## Hf2TaNbCr8 [P-4m2], 1 + 1 superlattice
r2SCAN results
mean atomic volume: 14.1 Å^3/atom

## 3R-NbSe2 [R3m]
LDA results
mean atomic volume: 20.9 Å^3/atom
experiment: volume 21.62 Å³/atom (diffraction)

## Co$_{2}$Al$_{2}$SiGe [P4/nmm, no. 129], 2 + 2 superlattice
SOGGA11 results
mean atomic volume: 14.3 Å^3/atom

## Ga2SeS [P63mc]
r²SCAN+D3(BJ) results
mean atomic volume: 23.0 Å^3/atom

## Ti$_{2}$Ni$_{2}$SiGe [Pmc2$_{1}$, no. 26], 4 + 4 superlattice
r²SCAN+rVV10 results
mean atomic volume: 13.2 Å^3/atom

## macedonite (PTO)
BLYP results
mean atomic volume: 14.9 Å^3/atom
experiment: volume 12.67 Å³/atom (158 K, diffraction)

## CuHg$_{2}$GaSe$_{4}$ [I-42m, no. 121]
PBEsol results
mean atomic volume: 25.2 Å^3/atom

## NiZr [P2$_{1}$/m, no. 11]
PBEsol results
mean atomic volume: 16.2 Å^3/atom
experiment: NiZr (Cmcm): volume 16.65 Å³/atom (diffraction)

## ZrIr$_{2}$Sn [Cmcm, no. 63]
PBEsol results
mean atomic volume: 17.7 Å^3/atom

## HfFeAg$_{4}$ [F-43m, no. 216]
SevenNet-0 (machine-learned potential) results
mean atomic volume: 18.3 Å^3/atom

## RhSnPb [Pba2, no. 32], 2 + 2 superlattice
MACE-MPA-0 (machine-learned potential) results
mean atomic volume: 22.3 Å^3/atom

## MgTaAu$_{2}$ [P4/mmm, no. 123]
r2SCAN results
mean atomic volume: 17.3 Å^3/atom